Simulation summary

According to MACE-MPA-0 (machine-learned potential), Ti4ZrC4 [I4/m] (remark: without LO-TO splitting) has a highest phonon wavenumber at q = 0 (without LO–TO splitting) of 640 1/cm.

According to DFT (r2SCAN), ordered Ga0.6Al0.4N [I-4m2, #119] (at 6 GPa) (remark: without LO-TO splitting) has a highest phonon wavenumber at q = 0 (without LO–TO splitting) of 826 1/cm.

At the hybrid DFT (HSE06) level, TiCdSeO6 [P312, #149] (remark: without LO-TO splitting) shows a highest phonon wavenumber at q = 0 (without LO–TO splitting) of 725 1/cm.

At the DFT (PBEsol) level, Pt4Au [C2/m] (remark: without LO-TO splitting) shows a highest phonon wavenumber at q = 0 (without LO–TO splitting) of 185 1/cm.

In experiments on CuInSe2 (I-42d), the highest zone-centre phonon is 212 cm⁻¹ (unpolarised far-infrared reflectivity). According to DFT (LDA), chalcopyrite copper indium diselenide [I-42d, #122] (remark: without LO-TO splitting) has a highest phonon wavenumber at q = 0 (without LO–TO splitting) of 225 1/cm.

At the DFT (PBEsol) level, Ga5PAs2Sb2 [Imm2] (remark: without LO-TO splitting) shows a highest phonon wavenumber at q = 0 (without LO–TO splitting) of 328 1/cm.

At the MACE-MPA-0 (machine-learned potential) level, Ta2CrCo [Fm-3m] (on the lattice of Ta2CrRu) (remark: without LO-TO splitting) shows a highest phonon wavenumber at q = 0 (without LO–TO splitting) of 208 1/cm.

At the r²SCAN+D3(BJ) level, BiAlSe [P2_1/m, #11] (remark: without LO-TO splitting) shows a highest phonon wavenumber at q = 0 (without LO–TO splitting) of 393 1/cm.

According to rVV10, Se2S [C2, #5] (remark: doubtful: it relaxed to a cell whose proportions differ from the given one's by over 8%; without LO-TO splitting) has a highest phonon wavenumber at q = 0 (without LO–TO splitting) of 285 1/cm.

At the rVV10 level, SnZrSe2Te2 [P3m1, #156] (on the lattice of ZrTiSe2Te2) (remark: without LO-TO splitting) shows a highest phonon wavenumber at q = 0 (without LO–TO splitting) of 238 1/cm.

At the DFT (PBEsol) level, CrReB2 [Amm2, #38] (remark: without LO-TO splitting) shows a highest phonon wavenumber at q = 0 (without LO–TO splitting) of 767 1/cm.

Experiment gives unstrained PbTe (Fm-3m) a highest zone-centre phonon of 31.7 cm⁻¹ (a transverse optical mode, at 300 K). At the MACE-MPA-0 (machine-learned potential) level, lead telluride (PbTe) [P6_3/mmc, #194] (+1.2% biaxial strain in the (11-20) plane) (remark: without LO-TO splitting) shows a highest phonon wavenumber at q = 0 (without LO–TO splitting) of 99 1/cm.

According to DFT (r2SCAN), B2 nickel monoaluminide [Pm-3m, #221] (-1% uniaxial strain along [110]) (remark: without LO-TO splitting) has a highest phonon wavenumber at q = 0 (without LO–TO splitting) of 318 1/cm.

At the DFT (PBEsol) level, MgScNO [P4/mmm] (at 5 GPa) (remark: without LO-TO splitting) shows a highest phonon wavenumber at q = 0 (without LO–TO splitting) of 558 1/cm.

According to MACE-MPA-0 (machine-learned potential), HgZn2S3 [I2_12_12_1, #24] (remark: without LO-TO splitting) has a highest phonon wavenumber at q = 0 (without LO–TO splitting) of 297 1/cm.

At the hybrid DFT (HSE06) level, Na2GeN2 [I4/mmm, #139] (+0.75% biaxial strain in the (100) plane) (remark: without LO-TO splitting) shows a highest phonon wavenumber at q = 0 (without LO–TO splitting) of 988 1/cm.

According to hybrid DFT (HSE06), Al3Li2Sr [P6/mmm, #191] (remark: without LO-TO splitting) has a highest phonon wavenumber at q = 0 (without LO–TO splitting) of 430 1/cm.

At the DFT (PBEsol) level, AuP2 [P2_1/c, #14] (remark: without LO-TO splitting) shows a highest phonon wavenumber at q = 0 (without LO–TO splitting) of 452 1/cm.

At the revPBE0 level, RhCdTlI6 [P312, #149] (remark: without LO-TO splitting) shows a highest phonon wavenumber at q = 0 (without LO–TO splitting) of 201 1/cm.

Experimentally, Ni3S2 (R32) has a highest zone-centre phonon of 351 cm⁻¹ (Raman). According to hybrid DFT (HSE06), nickel subsulfide (Ni3S2) [R32, #155] (remark: without LO-TO splitting) has a highest phonon wavenumber at q = 0 (without LO–TO splitting) of 351 1/cm.

As measured, Bi2Se2Te (alloy, rhombohedral tetradymite, mixed Se/Te outer layers, R-3m) has a highest zone-centre phonon of 165 cm⁻¹ (Raman spectroscopy). According to DFT (PBEsol), Bi2Se2Te [Immm, #71] (remark: without LO-TO splitting) has a highest phonon wavenumber at q = 0 (without LO–TO splitting) of 144 1/cm.

At the r²SCAN+D3(BJ) level, WTiS3Se [P3m1, #156] (remark: without LO-TO splitting) shows a highest phonon wavenumber at q = 0 (without LO–TO splitting) of 417 1/cm.

At the r²SCAN+D3(BJ) level, YLaK2O4 [P2/m, #10] (+1.12% shear strain between [010] and [001]) (remark: without LO-TO splitting) shows a highest phonon wavenumber at q = 0 (without LO–TO splitting) of 492 1/cm.

According to DFT (PBEsol), InGaNSb [Pmn21] (remark: without LO-TO splitting) has a highest phonon wavenumber at q = 0 (without LO–TO splitting) of 539 1/cm.